First-principles data

Within a Pourbaix diagram (r2SCAN, with tabulated energies of ions and oxides), tetragonal CoO<sub>2</sub> (P4<sub>2</sub>/mnm) is found to have a max. ΔG<sub>pbx</sub> (pH 2, 0.9 to 1.5 V) of 0.56 eV per atom.

Within a Pourbaix diagram (r2SCAN, with tabulated energies of ions and oxides), β-O<sub>2</sub>Pb (P4<sub>2</sub>/mnm) is found to have a max. ΔG<sub>pbx</sub> (pH 2, 0.9 to 1.5 V) of 0.41 eV per atom.